Simulation summary

Compound & Symmetry & Case & Theory & Theoretical band gap [eV] & observed \\
\hline
monoclinic Ge5N8Si & Pm, No. 6 & (100) in-plane biaxial strain of +2% & HSEsol & 3.68 & - \\
spinel copper(II) gallate & - & - & DFT-HSE06 & 0.00 & CuGa2O4 (amorphous): optical gap = 3.59 eV (film, as-deposited by RF sputtering, not crystallized, Tauc plot) \\
AlTaO4 & P-4m2 & - & GW (G₀W₀@PBE) & 4.58 & - \\
osbornite (titanium nitride) & - & (111) in-plane biaxial strain of +0.8% & DFT (LDA) & 0.00 & unstrained TiN (rock-salt (B1), Fm-3m): band gap = 0 eV (a metal, no gap) \\
hexagonal PtGe (platinum monogermanide) & P63/mmc, No. 194 & - & SCAN & 0.00 & PtGe (Pnma): band gap = 0 eV (a metal, no gap) \\
TlI-type silver chloride & Cmcm, No. 63 & - & HSE06@PBE & 1.81 & AgCl (Fm-3m): band gap = 3.2 eV (indirect) \\
Cd2Ta2O7 & Fd-3m & - & DFT-PBE & 2.12 & band gap = 3.35 eV \\
FeGa3 & P42/mnm & - & r2SCANh & 1.13 & - \\
Ga2AlAs2Sb & I-4m2 & - & DFT-HSE06 & 0.95 & - \\
wurtzite zinc sulfide & - & - & PW91 & 2.06 & band gap = 3.91 eV (2H, 2 K, gap at Gamma) \\
tetragonal GeSi & I-4m2, No. 119 & - & GLLB-SC & 0.82 & Si0.5Ge0.5 (alloy, amorphous): optical gap = 1.43 eV (film, hydrogenated a-Si,Ge:H, about 50 at.% Ge, magnetron sputtered, Tauc plot) \\
tetragonal ZrS2 (zirconium disulfide) & P42/nmc, No. 137 & - & DFT-HSE06 & 1.62 & ZrS2 (P-3m1): band gap = 1.82 eV \\
hexagonal P3V2W & P-62c, No. 190 & - & rev-vdW-DF2 & 0.00 & - \\
rhombohedral Co4Ge3Si & R3, No. 146 & - & DFT (LDA) & 0.00 & - \\
InGaAl2P4 & P3m1 & P3m1 order with 10% unlike pairs & DFT-PBEsol & 0.99 & - \\
monoclinic O6PbSnSr2 & C2/m, No. 12 & (001) in-plane biaxial strain of +4.5% & HSE06@PBE & 1.40 & - \\